## cadmium metastannate (P2<sub>1</sub>/m, No. 11), -2.25% strain along [010], no Poisson relaxation
DFT-LDA results
theoretical smallest valence-to-conduction band gap at the same k-point: 0.840 eV
measured: unstrained CdSnO3 (Pnma): band gap 3.0 eV (powder)

## TiSnS3Se (Pm)
HSE06+D3(BJ) results
remark: doubtful
theoretical smallest valence-to-conduction band gap at the same k-point: 1.080 eV

## gold(I) sulfide (Pn-3m, No. 224), 1 GPa
HSE06 hybrid DFT results
theoretical smallest valence-to-conduction band gap at the same k-point: 2.941 eV

## cubic CsYbCl<sub>3</sub>, uniaxial strain ε = +1.6% along [110]
r2SCANh results
theoretical smallest valence-to-conduction band gap at the same k-point: 2.254 eV

## In2PbBr2I2 (C2/m), +1.6% biaxial strain in the (100) plane
GLLB-SC results
theoretical smallest valence-to-conduction band gap at the same k-point: 2.780 eV

## NaLuRuH<sub>6</sub> (F-43m, No. 216), [110], [001] shear strain component = +2.25%
HSE06 hybrid DFT results
theoretical smallest valence-to-conduction band gap at the same k-point: 4.082 eV

## GaBNP (P3m1, No. 156), 2 GPa
HSE06 hybrid DFT results
theoretical smallest valence-to-conduction band gap at the same k-point: 1.493 eV

## rhombohedral lanthanum gallate
r2SCAN meta-GGA results
theoretical smallest valence-to-conduction band gap at the same k-point: 4.531 eV
measured: LaGaO3 (Pnma): band gap 4.4 eV